## tetragonal Ti4Fe2IrRh (space group #123), 1:1 superlattice
PBEsol+DMFT results
calculated band gap: 0.00 eV

## cubic perovskite yttrium orthoaluminate (space group #221)
HSE results
mean atomic volume: 9.9 A^3/atom
experiment: YAlO3 (P63/mmc): volume 12.34 Å³/atom (diffraction)

## trigonal ordered PbSe0.5S0.5 (space group #164), 3:3 superlattice
HSE results
mean atomic volume: 27.9 A^3/atom

## monoclinic Ga4Se3STe2 (space group #8)
GGA-PBEsol results
mean atomic volume: 27.4 A^3/atom

## tetragonal MnCoFe2 (space group #123), 2:2 superlattice
r²SCAN results
calculated band gap: 0.00 eV

## hexagonal Ti4ZnGaN2 (space group #187), 1:1 superlattice
r²SCAN results
N(E) within ~0.4 eV of E_F: 0.424 states/eV per atom

## orthorhombic Ti6GeSb (space group #38), 1:1 superlattice
HSE results
calculated band gap: 0.00 eV

## monoclinic Lu2TaNbO8 (space group #5), 1:1 superlattice
r²SCAN results
hole effective mass (harmonic mean over directions): 1.818 m_e

## monoclinic Ti2TaNbC3 (space group #8), 1:1 superlattice
r²SCAN results
mass density: 8.010 g/cm³
mean nearest-neighbour (NN) spacing: 2.131 Å
unit cell dimension a: 10.19 Å
b: 3.116 Å
unit-cell edge length c: 5.371 Å
β (conventional cell): 99.70 deg

## tetragonal Ba2ZrNbO6 (space group #123), 1:1 superlattice
DFT-LDA results
remark: doubtful: it includes the strain energy of another functional's geometry
formation energy: -3.44 eV/atom

## CsGdS2 (space group R-3m)
PBEsol+U results
largest local magnetic moment (spin contribution): 6.868 μB

## cubic ordered Zr0.5Ti0.5Co2 (space group #216)
BLYP results
remark: doubtful: it includes the strain energy of another functional's geometry
formation energy: -0.28 eV/atom

## tetragonal TaSbRh6 (space group #123), 2:2 superlattice
optB88-vdW results
N(E) within ~0.4 eV of E_F: 0.681 states/eV per atom

## Ti6HfAl (space group P-3m1), 2 + 2 superlattice
PET-OMAD-S (machine-learned potential) results
Voigt–Reuss–Hill shear modulus: 43.70 GPa
polycrystalline Young's modulus (Hill): 115.4 GPa
Voigt-Reuss-Hill Poisson ratio ν_VRH: 0.320
polycrystalline longitudinal elastic wave velocity v_l: 5.245 km s⁻¹
transverse sound velocity v_t of the polycrystalline aggregate: 2.698 km s⁻¹
elastic Debye temperature θ_D: 349.6 K

## cubic RhSbS (space group #198)
MACE-MPA-0 (machine-learned potential) results
mean atomic volume: 18.9 A^3/atom

## Te2Se, nanosheet
rVV10 results
calculated minimum direct energy gap: 1.018 eV

## L12 VCo3
RPA@r2SCAN results
formation energy: -0.07 eV/atom

## tetragonal Ca2PtRhSi2 (space group #115), 1:1 superlattice
HSE12 results
calculated band gap: 0.00 eV

## rhombohedral Ta3W3Au2 (space group #148), 2:2 superlattice
LDA+SOC results
calculated band gap: 0.00 eV

## MoSi2-type Au2Al
PET-OMAD-S (machine-learned potential) results
mean atomic volume: 16.1 A^3/atom

## tetragonal Ti2Pt (space group #139)
EV93 results
N(E) within ~0.4 eV of E_F: 0.709 states/eV per atom

## CoMoAs2 (space group P63/mmc)
HSE results
remark: doubtful: it includes the strain energy of another functional's geometry
formation energy: -0.26 eV/atom

## cubic WV4Al (space group #216)
DFT-LDA results
N(E) within ~0.4 eV of E_F: 1.224 states/eV per atom

## monoclinic BaSrCa4SeTe5 (space group #8), 1:1 superlattice
DFT-LDA results
calculated band gap: 1.42 eV

## Sn2MoWO8 (space group Pmm2), 2 + 2 superlattice
WC results
calculated band gap: 0.00 eV

## tetragonal ZrRu2SiGe (space group #123), 1:1 superlattice
rMS-RPBEl results
calculated band gap: 0.00 eV

## cubic CrFeSi2 (space group #225)
MS-PBEl results
remark: doubtful: it includes the strain energy of another functional's geometry
formation energy: -0.13 eV/atom

## SrCaTi2O6 (space group P4/mmm), 1 + 1 superlattice
revTPSS results
median ħω of optical transitions: 5.789 eV

## triclinic Hf4Co2NiPt (space group #2), 2:2 superlattice
r²SCAN results
mass density: 13.77 g/cm³
mean nearest-neighbour (NN) spacing: 2.598 Å
unit cell dimension a: 5.174 Å
b: 6.458 Å
unit-cell edge length c: 8.258 Å
average distance d_avg from Ni to the 9 nearest atoms: 2.666 Å

## Li3AgH4S4 (space group P2)
LMBJ results
hole effective mass (harmonic mean over directions): 1.732 m_e

## orthorhombic NiPtGe4 (space group #18), 2:2 superlattice
r²SCAN results
mean atomic volume: 16.6 A^3/atom

## orthorhombic Sr2AlInBi4 (space group #51), 2:2 superlattice
GGA-PBEsol results
Voigt–Reuss–Hill shear modulus: 17.31 GPa
polycrystalline Young's modulus (Hill): 45.78 GPa
Voigt-Reuss-Hill Poisson ratio ν_VRH: 0.322
polycrystalline longitudinal elastic wave velocity v_l: 2.838 km s⁻¹
transverse sound velocity v_t of the polycrystalline aggregate: 1.453 km s⁻¹
elastic Debye temperature θ_D: 157.4 K